Simulation summary

Formula & Space group & Theory & Volume per atom [Å^3/atom] & expt. \\
\hline
SrCrTeF & P4/nmm & DFT (r2SCAN) & 21.9 & - \\
HfNbTe & No. 129 & r2SCAN+D4 & 23.4 & - \\
HfWC2 & No. 166 & DFT-PBE & 11.4 & - \\
SbAsO3 & No. 14 & DFT (r2SCAN) & 18.1 & volume = 16.33 Å³/atom (diffraction) \\
TlBr & Cmcm & DFT-PBE & 36.7 & TlBr (Pm-3m): volume = 31.52 Å³/atom (diffraction) \\
BaSrCa2 & No. 99 & DFT (r2SCAN) & 52.0 & - \\
Na4ReN3 & Cc & DFT (r2SCAN) & 16.3 & - \\
MnFeAl2 & No. 139 & DFT (r2SCAN) & 13.4 & - \\
NbNiAl & No. 63 & r2SCAN+rVV10 & 13.9 & - \\
Ca3Cd4Si2 & Imm2 & DFT (r2SCAN) & 23.5 & - \\
Ba2LuPaO6 & No. 87 & DFT (r2SCAN) & 16.4 & - \\
LiCrMoCl7 & Pc & DFT (r2SCAN) & 27.3 & - \\